Calculations on tetragonal PbTiO3 (P4mm) (-3% biaxial strain in the (001) plane, other dimensions held) with GGA-PBE (remark: doubtful: it relaxed to a cell whose proportions differ from the given one's by over 8%) yield a calculated band gap of 1.81 eV.
With GGA-PBEsol, we obtain for TaRuGe (P4/nmm) a formation energy of -0.33 eV per atom.
Calculations on wurtzite ZnS (P63mc) with GGA-PBE yield a volume of 20.2 Å³ per atom. In the lab, ZnS (P63mc) shows a volume of 19.81 Å³/atom (diffraction).
With GW (G0W0 from PBE), we obtain for C (carbon) (Fd-3m) (-0.8% axial strain in the [001] direction) a calculated band gap of 5.27 eV. In the lab, unstrained C (diamond, Fd-3m) shows a band gap of 5.5 eV (300 K).
Calculations on Sc₂GaN₃ (I4/mmm) with PBEsol on HSE06 bands + spin-orbit coupling yield a hole mobility at 300 K (in the basal plane) of 199.3 cm²/(V s), a hole mobility at 300 K (along c) of 96.42 cm²/(V s), a hole mobility at 300 K (along the stress) of 96.42 cm²/(V s) and a hole mobility at 300 K (across the stress, on average) of 199.3 cm²/(V s).
Calculations on body-centered cubic sodium (pressure: 4 GPa) with GGA-PBEsol yield a volume of 27.1 Å³ per atom. Experiment gives Na (Im-3m) at ambient pressure a volume of 37.98 Å³/atom (78 K, diffraction).
Calculations on Mg₃InC (Pm-3m) with GGA-PBEsol yield a lowest optical phonon at the zone centre (negative if imaginary) of 131.4 cm⁻¹, an electron-phonon coupling constant λ of 0.321 and an electrons' mean free path at 300 K of 13.34 nm.
Calculations on MoSi2-type HfPd₂ with GGA-PBEsol yield a density of states within about 0.2 eV of the Fermi level of 0.622 states/eV per atom, a mean Fermi velocity of 4.294 10⁵ m/s, a shear modulus (Hill average) of 42.51 GPa, a Young's modulus (Hill average) of 118.3 GPa, an elastic constant C11 of 206.1 GPa and an elastic constant C12 of 195.9 GPa.
Calculations on Pt (platinum) (Fm-3m) (+1.5% (001) biaxial strain) with GGA-PBEsol yield a resistivity from phonons at 300 K (in the basal plane) of 8.581 μΩ cm, a resistivity from phonons at 300 K (along c) of 8.848 μΩ cm, an electron-phonon coupling constant λ of 0.583 and an electrons' mean free path at 300 K of 5.557 nm. When unstrained Pt (Fm-3m) is measured, the resistivity is 9.8 μΩ cm (annealed), the resistivity is 10.6 μΩ cm (bulk) and the electron–phonon coupling constant is 0.6 (empirical, from tunnelling, Tc and specific heat).
Calculations on NaCl-type barium selenide (+2% (001) biaxial strain) with GW (G0W0 from PBE) yield a calculated band gap of 3.11 eV. Measurements on unstrained BaSe (Fm-3m) find a band gap of 3.7 eV.
With GGA-PBEsol, we obtain for NiAs-type PtSn (-3.6% (0001) biaxial strain) a lattice constant a of 3.976 Å, a lattice constant c of 5.604 Å, a density of 13.59 g/cm³, a mean distance to the nearest neighbour of 2.689 Å, a shortest distance from Pt to its first shell of neighbours of 2.689 Å and a longest distance from Pt to its first shell of neighbours of 2.802 Å. In the lab, unstrained PtSn (NiAs type (B8), P63/mmc) shows a = 4.111, c = 5.439 Å (X-ray diffraction). In the lab, unstrained PtSn (niggliite, nickeline group, P63/mmc) shows a density of 13.18 g/cm³.
With GGA-PBEsol, we obtain for body-centered cubic potassium (pressure: 2 GPa) a volume of 52.2 Å³ per atom. Experiment gives K (Im-3m) at ambient pressure a volume of 72.23 Å³/atom (78 K, diffraction).